Computed values

1. γ-AlH3, (001) facet, t_film = 8.6 Å: DFT (PBEsol) surface energy 0.9 J m-2
2. SrPt2 in Fd-3m: DFT (r2SCAN) a 7.828 Å [experiment: a = 7.777 Å (C15 Cu2Mg type)]
3. GeBi2Te4 in R-3m, no. 166, two-dimensional (2D) nanosheet, thickness 1 layer: LDA (VWN) computed Eg 0.9 eV [experiment: bulk GeBi2Te4 (R-3m): band gap 0.2 eV (0 K)]
4. ordered LiCl0.5I0.5 in R-3m, no. 166, (11-20) facet, t_film = 8.0 Å: DFT (PBE) mean nearest-neighbour distance 2.460 Å, distance between the top and bottom atomic planes of the slab 7.255 Å, smallest interatomic separation 2.323 Å
5. C40 NbSi2 in P6_422, no. 181, (0001) facet, t_film = 13.2 Å: DFT (PBE) surface energy 2.3 J m-2
6. Sb2SeTe2 in Pm, no. 6, (010) facet, t_film = 14.7 Å: hybrid DFT (HSE06) electron affinity χ 4.5 eV
7. Li2AuGa in F-43m, no. 216, (110) facet, t_film = 8.7 Å: PBE+rVV10L (remark: doubtful: it includes the strain energy of another functional's geometry) surface energy 1.0 J m-2
8. LuS in P63/mmc, (10-10) surface, 18.8 Å film: DFT (r2SCAN) work function 3.8 eV
9. hcp Mg: DFT (PBEsol) volume 22 Å3/atom [experiment: volume 23.24 Å³/atom (diffraction)]
10. GaP, (110) facet, t_film = 9.6 Å: HSE06@PBE computed Eg 1.6 eV [experiment: bulk GaP (F-43m): band gap 2.35 eV (an indirect gap, at 1.3 K)]
11. PtNiGe in I-4m2, no. 119: DFT (PBEsol) electronic DOS in a window of about ±0.4 eV centered on the Fermi energy 0.375 states/eV per atom
12. Sb2S3 in R-3m, no. 166, two-dimensional (2D) nanosheet, thickness of 3 layers: r2SCAN+D3(BJ) hole effective mass mh* harmonically averaged over directions 2.973 mₑ
13. NaCl-type SrO, (110) facet, t_film = 3.6 Å: PET-MAD-S 1.6+D3(BJ) (machine-learned potential) surface energy 1.2 J m-2
14. ordered Hg0.5Zn0.5Se0.5Te0.5 in R3m, no. 160: DFT (PBE) enthalpy of formation -0.3 eV/atom
15. ordered GaP0.2As0.4Sb0.4 in R3m, no. 160, (11-20) facet, t_film = 6.2 Å: LAK E_vac − E_VBM 5.1 eV
16. CsTlP2S6 in Imm2, no. 44, (100) facet, t_film = 14.2 Å: DFT (PBE) computed smallest valence-to-conduction band gap at the same k-point 1.661 eV